First-principles data

Q: What does r2SCAN give for Ba3RhC3N3 in P6_3/m, hexagonal (under uniaxial strain of -1.6% in the [11-20] direction)?
A: The volume is 21.5 Å³/atom.

Task: estimate the PBEsol result for delafossite CuMnO2 in R-3m, rhombohedral.
Answer: volume 11.2 Å³/atom
When CuMnO2 (C2/m) is measured, the volume is 11.38 Å³/atom (diffraction).

Task: estimate the HSE06+D3(BJ) result for C2H6N10O2 in P-1, triclinic (under 2 GPa).
Answer: volume 8.2 Å³/atom
When C2H6N10O2 (P-1) at ambient pressure is measured, the volume is 8.77 Å³/atom (298 K, diffraction).

Task: estimate the PET-OMAD-S (machine-learned potential) result for TaWS5 in C2/c, monoclinic.
Answer: volume 21.1 Å³/atom

Q: What does HSEsol give for SrSnO3 in P63mc (at 15 GPa)?
A: The volume is 13.0 Å³/atom.
Measurements on SrSnO3 (Pnma) at ambient pressure find a volume of 13.13 Å³/atom (diffraction).

Task: estimate the GFN1-xTB (tight binding) result for Sn3GeSi2 in I-4m2, tetragonal.
Answer: volume 27.8 Å³/atom

Q: What does r2SCAN give for Ba5Ga5Sn in P-6m2, hexagonal (+2.4% (0001) biaxial strain)?
A: The volume is 31.8 Å³/atom.

Task: estimate the PBEsol result for SnGePb4 in Cm (-1% uniaxial strain along [010]).
Answer: volume 36.6 Å³/atom